## antifluorite lithium selenide
GW (G0W0@PBE) results
computed band gap: 4.52 eV

## Ba2N in R-3m, at 2 GPa
r²SCAN+rVV10 results
computed band gap: 0.00 eV
experiment: Ba2N (R-3m) at ambient pressure: band gap 0 eV (metallic, no gap)

## cubic strontium chloride, at 1 GPa
PBE0@PBE results
computed smallest direct gap: 7.605 eV
experiment: SrCl2 (Fm-3m) at ambient pressure: band gap 7.5 eV (Cl K and L2)

## fluorite calcium fluoride, -0.5% biaxial strain in the (001) plane
PBEsol results
volume: 13.2 Å³ per atom
experiment: unstrained CaF2 (Fm-3m): volume 13.59 Å³/atom (298 K, diffraction)

## As1 Ga1 In2 P2 in I-4m2
LAK results
remark: doubtful: it includes the strain energy of another functional's geometry
formation energy: -0.44 eV per atom

## Al1 Cu2 Ru1 in P-3m1
PET-MAD-S 1.6 (machine-learned potential) results
shear modulus (Hill average): 62.29 GPa
Young's modulus (Hill average): 164.9 GPa
elastic constant C11: 247.5 GPa
elastic constant C12: 148.9 GPa
elastic constant C13: 81.73 GPa
elastic constant C33: 287.1 GPa

## CrB-type NbB in Cmcm
PBE results
density of states within about 0.2 eV of the Fermi level: 0.243 states/eV per atom
mean Fermi velocity: 5.619 10⁵ m/s

## wurtzite zinc oxide, +3.6% biaxial strain in the (0001) plane
Tersoff (force field) results
energy relative to the unstrained cell: 20.81 meV/atom
mean in-plane stress, positive in tension: 7.572 GPa

## alpha-tin in Fd-3m, at 2 GPa
r²SCAN results
volume: 33.9 Å³ per atom
experiment: Sn (Fd-3m) at ambient pressure: volume 34.19 Å³/atom (diffraction)

## Ge2 Ru2 Y1 in I4/mmm
PET-OMAD-S (machine-learned potential) results
elastic constant C44: 53.94 GPa
Poisson's ratio (Hill average): 0.318
longitudinal speed of sound in a polycrystal: 5.015 km/s
transverse speed of sound in a polycrystal: 2.591 km/s
elastic Debye temperature: 334.1 K

## α-MoB2 in P6/mmm
r²SCAN results
density of states within about 0.2 eV of the Fermi level: 0.477 states/eV per atom
mean Fermi velocity: 6.699 10⁵ m/s
Drude plasma energy (mean over directions): 8.382 eV
Drude plasma energy (in the basal plane): 8.019 eV
Drude plasma energy (along c): 9.064 eV
resistivity times mean free path, ρλ (mean over directions): 5.216 10⁻¹⁶ Ω m²

## Co1 Ni1 Si4 in P4/mmm
PBE results
formation energy: -0.45 eV per atom

## BN (boron nitride) in Fmm2
GW (G0W0@PBE) results
computed band gap: 4.96 eV
experiment: BN (phase not stated): band gap 6.4 eV (300 K, indirect)

## beta1-NiZn
PET-OMAD-S (machine-learned potential) results
bulk modulus: 161 GPa

## Ag1 Mo3 in Pm-3m
PBEsol results
lattice constant a: 3.947 Å
density: 10.69 g/cm³
mean distance to the nearest neighbour: 2.791 Å

## alpha-lanthanum dicarbide, -1% uniaxial strain along [110]
r²SCAN results
density of states within about 0.2 eV of the Fermi level: 0.312 states/eV per atom
mean Fermi velocity: 7.719 10⁵ m/s
Drude plasma energy (mean over directions): 5.946 eV
resistivity times mean free path, ρλ (mean over directions): 12.11 10⁻¹⁶ Ω m²

## zinc-blende InP in F-43m, +0.75% biaxial strain in the (111) plane
PBEsol results
shear modulus (Hill average): 32.27 GPa
Young's modulus (Hill average): 82.84 GPa
energy relative to the unstrained cell: 1.093 meV/atom
mean in-plane stress, positive in tension: 0.989 GPa
Poisson's ratio (Hill average): 0.284
experiment: InP (zincblende, F-43m): Poisson's ratio 0.369 (single crystal, 300 K, stress and transverse strain within {111} plane, from measured elastic constants, ultrasonic wave velocities); unstrained InP (F-43m): shear modulus 34.3 GPa (isotropic average of measured elastic constants), Young's modulus 89 GPa

## ordered Mg0.75Cd0.25O in Pm-3m
PET-OMAD-S (machine-learned potential) results
transverse speed of sound in a polycrystal: 4.265 km/s
elastic Debye temperature: 641.9 K

## Zn3In2 in R-3m
PET-OMAD-S (machine-learned potential) results
elastic constant C44: 13.02 GPa
Poisson's ratio (Hill average): 0.379
longitudinal speed of sound in a polycrystal: 3.119 km/s
transverse speed of sound in a polycrystal: 1.377 km/s
elastic Debye temperature: 170.6 K

## GaBP2 in P-4m2
B3PW91 results
computed smallest direct gap: 1.948 eV

## MoSi2-type TaNi2
PBEsol results
formation energy: -0.35 eV per atom

## AlB3N4 in P63mc
PBEsol results
density: 3.438 g/cm³
mean distance to the nearest neighbour: 1.617 Å
lattice constant a: 5.427 Å
lattice constant c: 4.373 Å
mean distance from Al to its 4 nearest neighbours: 1.819 Å
mean distance from B to its 4 nearest neighbours: 1.604 Å

## WSi3C4 in P3m1
PBE results
volume: 11.3 Å³ per atom

## LiZnN (lithium zinc nitride) in F-43m
PBEsol results
shear modulus (Hill average): 93.75 GPa
Young's modulus (Hill average): 225.8 GPa
elastic constant C11: 292.9 GPa
elastic constant C12: 44.47 GPa
elastic constant C44: 77.55 GPa

## α-calcium, at 1.5 GPa
PBEsol results
lattice constant a: 5.321 Å
density: 1.767 g/cm³
mean distance to the nearest neighbour: 3.762 Å
shortest distance from Ca to its first shell of neighbours: 3.762 Å
longest distance from Ca to its first shell of neighbours: 3.762 Å
change in volume: -7.252 %
experiment: Ca (Fm-3m) at ambient pressure: a = 5.58 Å; Ca (α, Fm-3m) at ambient pressure: density 1.55 g/cm³ (300 K)

## MgCd3O4 in Pm-3m
PBEsol results
bulk modulus: 148 GPa

## A15 Mo3Al in Pm-3n
AM05 results
volume: 14.8 Å³ per atom

## Cu1 Pt1 in Pmmn
PBE results
remark: doubtful: it includes the strain energy of another functional's geometry
formation energy: -0.06 eV per atom

## Al1 As2 Ga2 Sb1 in I-4m2
PBEsol results
volume: 24.7 Å³ per atom

## Sr2N (strontium subnitride) in R-3m
PET-OMAD-S (machine-learned potential) results
remark: without LO-TO splitting
highest zone-center phonon frequency: 353 cm⁻¹

## As1 B2 N1 in P-4m2, at 9 GPa
r²SCAN results
change in volume: -3.949 %

## D022 titanium trialuminide in I4/mmm, -2% uniaxial strain along [110]
PBEsol results
volume: 15.3 Å³ per atom